Calculated properties

RuCoNi3Al5 (Amm2), -1.5% uniaxial strain along [010] by PBE -> total magnetic moment per atom 0.1 μB per atom
NiMnNa2O4 (I-4m2), under biaxial strain of -1.6% in the (100) plane by PBEsol -> c 8.385 angstrom, D_calc 4.847 g/cm^3, nearest-neighbor distance averaged over all atoms 1.917 angstrom, shortest Ni–X distance (X in the first shell) 1.852 angstrom, maximum first-shell Ni–neighbour separation r_max 1.864 angstrom, strain along the (100) plane normal 1.035 %
indium(I) chloride (Cmcm), +1.2% uniaxial strain parallel to [010] by PBEsol -> calculated band gap 0.8 eV
InTaS2 (P-6m2) by PBE -> unit-cell edge length a 3.328 angstrom, c 8.973 angstrom, D_calc 6.944 g/cm^3, nearest-neighbor distance averaged over all atoms 2.589 angstrom
rock-salt indium(III) nitride by r2SCAN -> B0 186 GPa; vs lab value: bulk modulus = 170 GPa
TiHfCN (P3m1) by PBE -> D_calc 9.438 g/cm^3, nearest-neighbor distance averaged over all atoms 2.209 angstrom, unit-cell edge length a 3.102 angstrom, c 5.328 angstrom, average Ti-site bond length (6 nearest neighbors) 2.198 angstrom
W2NbTa (P2/m), uniaxial [100] strain of -3%, laterally clamped by PBEsol -> D(E) averaged from about 0.2 eV below to about 0.2 eV above EF 0.627 states/eV per atom, strain energy per atom 18.10 meV/atom, uniaxial normal stress (compression negative) -12.35 GPa
PtAu (P-6m2), +2.25% biaxial strain in the (0001) plane, other dimensions held by PBE -> average vF 6.669 10⁵ m/s